Simulation summary

Formula & Symmetry & System & experiment & Method & Result \\
\hline
Ti$_5$Te$_4$ & I4/m, tetragonal & S incorporated on the Te sublattice, 1 in 12 & - & r2SCAN meta-GGA & a-axis lattice constant 10.15 Å; c-axis lattice parameter 3.724 Å; avg. dopant–NN distance (6 neighbors) 2.535 Å; volume change per atom -1.863 % \\
orthorhombic KNbO$_3$ & - & Na incorporated on the K sublattice, 1 in 6 & - & r2SCAN meta-GGA & a-axis lattice constant 3.956 Å; lattice parameter b 5.697 Å; c-axis lattice parameter 5.732 Å; avg. dopant–NN distance (12 neighbors) 2.838 Å; volume change per atom -0.741 % \\
InGa5P3As3 & P3m1 & - & - & r2SCAN meta-GGA & a-axis lattice constant 3.964 Å; c-axis lattice parameter 19.72 Å \\
D019 MoCo3 & P63/mmc & Mn substituting for Mo, 1 in 6 & - & GGA-PBEsol & a-axis lattice constant 5.013 Å; c-axis lattice parameter 4.012 Å; avg. dopant–NN distance (12 neighbors) 2.478 Å; volume change per atom -1.295 % \\
Cr$_3$Ni & Pm$\bar{3}$n, cubic & Zn incorporated on the Ni sublattice, 1 in 8 & - & r2SCAN meta-GGA & a-axis lattice constant 4.470 Å; avg. dopant–NN distance (12 neighbors) 2.528 Å; volume change per atom 0.719 % \\
rutile VO2 & P42/mnm & - & a = 4.554, c = 2.856 Å (rutile, high-temperature metallic phase) & r2SCAN meta-GGA & a-axis lattice constant 4.540 Å; c-axis lattice parameter 2.830 Å \\
Sr$_2$TiOsO$_6$ & Fm$\bar{3}$m, cubic & F incorporated on the O sublattice, 1 in 18 & - & r2SCAN meta-GGA & a-axis lattice constant 7.864 Å; avg. dopant–NN distance (2 neighbors) 2.124 Å; volume change per atom 0.814 % \\
rhombohedral LaFeO$_3$ & R$\bar{3}$c, rhombohedral & - & - & r2SCAN meta-GGA & a-axis lattice constant 5.611 Å; c-axis lattice parameter 13.44 Å \\
Sc$_2$Hf$_2$Co$_3$ & R$\bar{3}$m, rhombohedral & Nb incorporated on the Sc sublattice, 1 in 8 & - & r2SCAN meta-GGA & a-axis lattice constant 4.386 Å; c-axis lattice parameter 21.13 Å; avg. dopant–NN distance (7 neighbors) 2.601 Å; volume change per atom -0.413 % \\
GdAg$_2$ & I4/mmm, tetragonal & - & a = 3.728, c = 9.296 Å (MoSi2 type, X-ray diffraction) & GGA-PBEsol & a-axis lattice constant 3.693 Å; c-axis lattice parameter 9.232 Å; ρ 9.838 g/cm^3; average nearest-neighbor distance ⟨d$_{NN}$⟩ 2.987 Å; shortest interatomic distance 2.972 Å \\
Pt$_5$SnP & P4/mmm, tetragonal & - & - & r2SCAN meta-GGA & a-axis lattice constant 3.955 Å; c-axis lattice parameter 7.109 Å \\
AuTlS$_2$ & P4/mbm, tetragonal & Co incorporated on the Au sublattice, 1 in 8 & - & r2SCAN meta-GGA & a-axis lattice constant 7.573 Å; c-axis lattice parameter 3.480 Å; avg. dopant–NN distance (4 neighbors) 2.211 Å; volume change per atom -0.983 % \\
Li4Sr3Si2N6 & C2/m & - & a = 6.127 Å (single crystal, 200 K, single-crystal X-ray diffraction, on the paper's own axes) & r2SCAN meta-GGA & a-axis lattice constant 6.117 Å; lattice parameter b 9.649 Å; c-axis lattice parameter 6.193 Å \\
KTlS3 & Cc & - & - & GGA-PBEsol & a-axis lattice constant 7.049 Å; lattice parameter b 10.10 Å; c-axis lattice parameter 7.137 Å \\
TaMo$_{15}$ & Pm$\bar{3}$m, cubic & Nb incorporated on the Mo sublattice (site 2 of 4), 1 in 30 & - & r2SCAN meta-GGA & a-axis lattice constant 6.326 Å; avg. dopant–NN distance (8 neighbors) 2.755 Å; volume change per atom 0.386 % \\
PoI$_4$ & P$\bar{1}$, triclinic & - & - & r²SCAN+D3(BJ) & a-axis lattice constant 7.428 Å; lattice parameter b 8.082 Å; c-axis lattice parameter 8.089 Å \\
Ag3CuIn & Pnma & - & - & r2SCAN meta-GGA & a-axis lattice constant 6.841 Å; lattice parameter b 3.119 Å; c-axis lattice parameter 15.96 Å; ρ 9.792 g/cm^3; average nearest-neighbor distance ⟨d$_{NN}$⟩ 2.692 Å; shortest interatomic distance 2.458 Å \\
GaAl$_2$N$_2$P & P3m1, trigonal & - & - & r2SCAN meta-GGA & a-axis lattice constant 3.353 Å; c-axis lattice parameter 8.430 Å; ρ 3.696 g/cm^3; average nearest-neighbor distance ⟨d$_{NN}$⟩ 1.989 Å; shortest interatomic distance 1.887 Å \\
Ca$_2$Au$_3$Zn$_4$Sn & C222, orthorhombic & In incorporated on the Au sublattice (8-fold site), 1 in 9 & - & r2SCAN meta-GGA & a-axis lattice constant 6.066 Å; lattice parameter b 6.033 Å; c-axis lattice parameter 11.32 Å; avg. dopant–NN distance (8 neighbors) 2.920 Å; volume change per atom 1.172 % \\
beta-WB & Cmcm, orthorhombic & vanadium incorporated on the W sublattice, 1 in 14 & - & r2SCAN meta-GGA & a-axis lattice constant 3.158 Å; lattice parameter b 8.418 Å; c-axis lattice parameter 3.086 Å; avg. dopant–NN distance (7 neighbors) 2.315 Å; volume change per atom -0.858 % \\
Zr$_5$Pb$_3$ & P6$_3$/mcm, hexagonal & Hf incorporated on the Zr sublattice (8-fold site), 1 in 20 & - & r2SCAN meta-GGA & a-axis lattice constant 8.618 Å; c-axis lattice parameter 5.865 Å; avg. dopant–NN distance (8 neighbors) 3.006 Å; volume change per atom -0.178 % \\
Mg$_2$Au$_9$Ag & P4/mmm, tetragonal & - & - & r2SCAN meta-GGA & a-axis lattice constant 4.111 Å; c-axis lattice parameter 12.30 Å \\
TiAl$_7$ & P2/m, monoclinic & - & - & r2SCAN meta-GGA & a-axis lattice constant 4.926 Å; lattice parameter b 2.858 Å; c-axis lattice parameter 9.205 Å \\
SrBeF4 & P21/c & Al substituting for Be, 1 in 8 & - & HSE06 hybrid DFT & a-axis lattice constant 5.435 Å; lattice parameter b 8.248 Å; c-axis lattice parameter 8.656 Å; avg. dopant–NN distance (4 neighbors) 1.771 Å; volume change per atom 2.384 % \\